| compound | space group | system | method | result | lab value |
|---|---|---|---|---|---|
| ordered Na1.75Li0.25S | No. 215 | - | GGA-PBEsol | GH 17.03 GPa; Hill-averaged Young's modulus 43.12 GPa; highest Γ-point phonon frequency of the simulation cell 284.6 1/cm; formation energy referenced to the Fm-3m phases of Li2S and Na2S 23.41 meV atom⁻¹; ν_VRH 0.266; longitudinal wave velocity of the polycrystalline aggregate 5.361 km/s | - |
| zinc-blende HgTe | - | at 6 GPa | GGA-PBEsol | GH 10.92 GPa; Hill-averaged Young's modulus 31.17 GPa; stiffness matrix element C11 78.29 GPa; stiffness matrix element C12 67.34 GPa; stiffness matrix element C44 17.30 GPa; ν_VRH 0.427 | HgTe (F-43m) at ambient pressure: shear modulus 14.6 GPa (290 K, Hill average from single-crystal stiffnesses), Young's modulus 39.4 GPa (290 K, Hill average from single-crystal stiffnesses), C44 20.4 GPa (single crystal, 290 K), Poisson's ratio 0.35 (290 K, Hill average from single-crystal stiffnesses); HgTe (zinc blende, F-43m) at ambient pressure: C11 53.6 GPa (300 K), C12 36.6 GPa (300 K) |
| CMoSiW | No. 156 | - | MACE-MPA-0 (machine-learned potential) | GH 86.04 GPa; Hill-averaged Young's modulus 229.8 GPa; stiffness matrix element C11 344.5 GPa; stiffness matrix element C12 159.2 GPa; stiffness matrix element C13 187.1 GPa; stiffness matrix element C33 335.6 GPa | - |
| zinc-blende BP | F-43m | at 10 GPa | PET-OMAD-S (machine-learned potential) | GH 141.9 GPa; Hill-averaged Young's modulus 343.6 GPa; stiffness matrix element C11 342.9 GPa; stiffness matrix element C12 125.6 GPa; stiffness matrix element C44 169.6 GPa; ν_VRH 0.211 | BP (F-43m) at ambient pressure: shear modulus 136 GPa, Young's modulus 362 GPa (polycrystal, nanoindentation), C44 160 GPa (293 K), Poisson's ratio 0.19; BP (cubic, F-43m) at ambient pressure: C11 315 GPa (single crystal, 298 K); BP (zincblende, F-43m) at ambient pressure: C12 100 GPa (298 K, Brillouin scattering) |
| B2 ClCs | - | - | GGA-PBEsol | GH 10.85 GPa; Hill-averaged Young's modulus 27.23 GPa; stiffness matrix element C11 37.60 GPa; stiffness matrix element C12 8.99 GPa; stiffness matrix element C44 9.01 GPa; ν_VRH 0.255 | shear modulus 10 GPa (cubic, 293 K, polycrystal average from single-crystal data), Young's modulus 25 GPa (cubic, polycrystal, 293 K), C11 36.83 GPa (single crystal, 286 K), C12 9.2 GPa (cesium chloride), C44 8.063 GPa (300 K), Poisson's ratio 0.27 (cubic, 293 K, polycrystal average from single-crystal data) |
| defect chalcopyrite HgIn2Te4 | - | - | PET-OMAD-S (machine-learned potential) | GH 13.86 GPa; Hill-averaged Young's modulus 34.60 GPa; stiffness matrix element C11 32.02 GPa; stiffness matrix element C12 14.89 GPa; stiffness matrix element C13 18.84 GPa; stiffness matrix element C33 39.75 GPa | - |
| WSiC2 | P-4m2 | - | PET-OMAD-S (machine-learned potential) | GH 23.55 GPa; Hill-averaged Young's modulus 68.35 GPa; stiffness matrix element C11 347.1 GPa; stiffness matrix element C12 125.7 GPa; stiffness matrix element C13 201.1 GPa; stiffness matrix element C33 370.4 GPa | - |
| SrHg | Pm-3m | - | PET-OMAD-S (machine-learned potential) | GH 18.40 GPa; Hill-averaged Young's modulus 46.19 GPa; stiffness matrix element C11 57.34 GPa; stiffness matrix element C12 19.40 GPa; stiffness matrix element C13 17.58 GPa; stiffness matrix element C33 59.28 GPa | - |
| CdHgSe2 | P3m1 | - | GGA-PBEsol | GH 14.03 GPa; Hill-averaged Young's modulus 38.59 GPa; stiffness matrix element C11 71.57 GPa; stiffness matrix element C12 45.22 GPa; stiffness matrix element C13 37.14 GPa; stiffness matrix element C33 81.40 GPa | - |
| rock-salt SrTe | Fm-3m | - | PET-OMAD-S (machine-learned potential) | GH 20.38 GPa; Hill-averaged Young's modulus 50.55 GPa; stiffness matrix element C11 80.71 GPa; stiffness matrix element C12 8.36 GPa; stiffness matrix element C44 13.60 GPa; highest Γ-point phonon frequency of the simulation cell 126.3 1/cm | - |
| vacancy-ordered double perovskite Cl6Rb2Sn | No. 225 | - | GGA-PBEsol | GH 7.03 GPa; Hill-averaged Young's modulus 17.88 GPa; stiffness matrix element C11 19.97 GPa; stiffness matrix element C12 9.63 GPa; stiffness matrix element C44 8.64 GPa | - |
| MgO | Fm-3m | - | GGA-PBE | GH 117.8 GPa; Hill-averaged Young's modulus 280.1 GPa; stiffness matrix element C11 269.5 GPa; stiffness matrix element C12 89.94 GPa; stiffness matrix element C44 141.4 GPa; ν_VRH 0.188 | shear modulus 131 GPa (periclase, 298 K, VRH aggregate from single-crystal moduli), Young's modulus 310 GPa (NaCl type, polycrystal), C11 297.1 GPa (rocksalt, single crystal, Brillouin scattering), C12 95.1 GPa (rock salt, single crystal, 300 K, Brillouin light scattering with XRD), C44 148 GPa (periclase, single crystal, 298 K), Poisson's ratio 0.173 (isotropic-solid value) |
| NbRuNiSi2 | I-4m2 | - | PET-OMAD-S (machine-learned potential) | GH 70.46 GPa; Hill-averaged Young's modulus 189.5 GPa; stiffness matrix element C11 265.7 GPa; stiffness matrix element C12 192.8 GPa; stiffness matrix element C13 141.8 GPa; stiffness matrix element C33 349.3 GPa | - |
| CoSSb | No. 198 | - | GGA-PBEsol | GH 92.90 GPa; Hill-averaged Young's modulus 226.9 GPa; stiffness matrix element C11 290.3 GPa; stiffness matrix element C12 58.20 GPa; stiffness matrix element C44 80.02 GPa | - |
| Hg2MgTe3 | No. 119 | - | PET-OMAD-S (machine-learned potential) | GH 8.14 GPa; Hill-averaged Young's modulus 22.73 GPa; stiffness matrix element C11 53.07 GPa; stiffness matrix element C12 23.41 GPa; stiffness matrix element C13 33.40 GPa; stiffness matrix element C33 41.54 GPa | - |
| half-Heusler BiNiSc | - | - | GGA-PBEsol | GH 60.06 GPa; Hill-averaged Young's modulus 150.4 GPa; stiffness matrix element C11 189.2 GPa; stiffness matrix element C12 57.17 GPa; stiffness matrix element C44 56.38 GPa; highest Γ-point phonon frequency of the simulation cell 230.2 1/cm | - |